Within r2SCAN+D4, RbCd2BO3Br2 in R32 is found to have a volume of 27.0 Å³ per atom.
Within MACE-MPA-0 (machine-learned potential), HfZrMo3Cr in R3m is found to have a volume of 17.4 Å³ per atom.
Within DFT-LDA, RbAu2SbSe4 in I222 (at 1.5 GPa) is found to have a volume of 26.7 Å³ per atom.
BeCdSe2 in P-4m2 (-0.5% biaxial strain in the (001) plane) was studied in GGA-PBEsol, where its volume equals 21.9 Å³ per atom.
Ag2Ni3In in R-3m was studied in PET-OMat-S (machine-learned potential), where its volume equals 15.0 Å³ per atom.
MgTiF6 in Fm-3m was studied in DFT-LDA, where its volume equals 13.7 Å³ per atom.
Within GGA-PBEsol, Pt7Ga in Fm-3m is found to have a volume of 14.9 Å³ per atom.
Within PET-OMat-S (machine-learned potential), BaCaZn2Sn2 in P-3m1 is found to have a volume of 28.0 Å³ per atom.
Within r2SCAN meta-GGA, ordered Cd0.5Zn0.5S0.5Se0.5 in R3m is found to have a volume of 24.0 Å³ per atom.
In the lab, unstrained AgInSe2 (I-42d) shows a volume of 27.00 Å³/atom (diffraction). Within PET-OMAD-S (machine-learned potential), AgInSe2 in R-3m (+1.5% uniaxial strain along [1-100]) is found to have a volume of 21.8 Å³ per atom.
Within r2SCAN meta-GGA, Zn3Sc2O6 in R3m is found to have a volume of 12.1 Å³ per atom.
Within GGA-PBEsol, InGa2P2Sb in Cm is found to have a volume of 24.6 Å³ per atom.
Ga4P3N in P63mc was studied in GGA-PBEsol, where its volume equals 17.6 Å³ per atom.
Within GGA-PBEsol, GaScInN3 in P2/m is found to have a volume of 11.1 Å³ per atom.
RbAlSbH in P3m1 was studied in PET-OMat-S (machine-learned potential), where its volume equals 27.7 Å³ per atom.
Within r2SCAN meta-GGA, Al5As2Bi3 in R3m is found to have a volume of 28.3 Å³ per atom.